DFT results

Compound  Space group  System  expt.  Theory  Remark  Result
CaCd2P2  P-3m1, no. 164  -1% biaxial strain in the (0001) plane  unstrained CaCd2P2 (P-3m1): band gap = 1.58 eV (powder, photoluminescence)  PBE+D3  -  calculated band-gap energy 0.96 eV
barium calcium tantalate (Ba3CaTa2O9)  P63/mmc, no. 194  -  -  r²SCAN  -  calculated band-gap energy 4.17 eV
Al2PAs  R3m  +0.75% biaxial strain in the (11-20) plane  -  r²SCAN  -  calculated min. direct gap 2.565 eV
CdMnTe2  I-42d, no. 122  -  -  GGA-PBE  not the ground state  formation energy -0.26 eV atom⁻¹
rock-salt TiC  Fm-3m  +2% uniaxial strain along [001]  -  MACE-MPA-0 (machine-learned potential)  -  lowest zone-centre optic mode frequency (negative when imaginary) 413.1 1/cm
ordered Mg0.4Cd0.6S0.2Te0.8  Cm, no. 8  -2.4% uniaxial strain along [010]  -  LDA  -  electron effective mass m* 0.10 m_0
SSeSn  P63mc, no. 186  +1.5% biaxial strain in the (0001) plane  -  GW (G₀W₀@PBE)  -  calculated min. direct gap 1.462 eV
ordered Zr0.5Hf0.5O2  P-4m2, no. 115  -  -  WC  -  calculated min. direct gap 4.264 eV
O6ScSn2Ta  P4/mmm, no. 123  -  -  LDA  -  average volume per atom 12.9 A^3/atom
HfSSe  P3m1  -1% biaxial strain in the (0001) plane  -  PET-OMAD-S+D3(BJ) (machine-learned potential)  -  E(ε) − E(0) 1.937 meV/atom; mean biaxial stress (tension positive) -1.469 GPa
CGe2O6  C2, no. 5  -  -  PBE+rVV10L  -  average volume per atom 11.3 A^3/atom
MoCo2Al  Fm-3m  -1.5% uniaxial strain along [001]  -  LDA  -  average volume per atom 12.0 A^3/atom